Crystal, Symmetry, Case, Theory, Volume per atom [Å3/atom], experiment
C15 Ni2Sc, -, -, AM05, 13, volume 13.84 Å³/atom (diffraction)
CoPdPtY4, P2/m, -, HSE, 23, -
Sc3Sn, Pm-3m, -, vdW-DF2, 24, -
B11 AuTi, P4/nmm, -, r2SCAN-L, 17, AuTi (Pm-3m): volume 17.23 Å³/atom (diffraction)
HfMnC, P-62m, -0.8% biaxial strain in the (0001) plane, r²SCAN, 11, -
InNbRu2, Fm-3m, -, PET-OMat-S (machine-learned potential), 16, -
tetragonal BaTiO3, P4mm, -, r²SCAN, 13, volume 12.86 Å³/atom (diffraction)
Pd4Si3Sr2Zn, P-4m2, -, GGA-PBEsol, 18, -
Mg3Sn2S2Te3, R3m, -, r²SCAN, 25, -
Ga6P2AsSb3, P3m1, -, DFT-LDA, 24, -
Ag3Mo5, Cmm2, -, r²SCAN, 16, -
CoCu5Pt, R3m, -1.2% biaxial strain in the (0001) plane, r²SCAN, 12, -
As3Ga4In3Sb4, R3m, -, r²SCAN, 29, -
Zn5SnSe4Te2, Pmm2, -, GGA-PBEsol, 21, -
MgPb4SSe4, I4/m, at 3 GPa, GGA-PBEsol, 25, -
Al2GaIn3N6, Pm, Pm order with 50% unlike pairs, PET-MAD-S 1.6 (machine-learned potential), 13, -
B2 CoGa, Pm-3m, +1.5% biaxial strain in the (111) plane, r2SCAN+rVV10, 12, unstrained CoGa (Pm-3m): volume 11.98 Å³/atom (diffraction)
CuPd2Ta, P4/mmm, -, GGA-PBEsol, 14, -
C4H6Cl10Ge4, P-1, +1% uniaxial strain along [010], MACE-MPA-0+D3(BJ) (machine-learned potential), 21, -
CdNi4Y, F-43m, -1% biaxial strain in the (001) plane, r²SCAN, 14, -
Ge2WZr2, P4/mbm, -, vdW-DF3-opt1, 17, -
1T-silicon ditelluride, -, +2.4% uniaxial strain along [1-100], HSE06+D3(BJ), 26, -
mercurous sulfate, P2/c, -, r2SCAN+D3(BJ), 17, volume 16.61 Å³/atom (diffraction)
AuScTe2, R-3m, -, vdW-DF, 29, -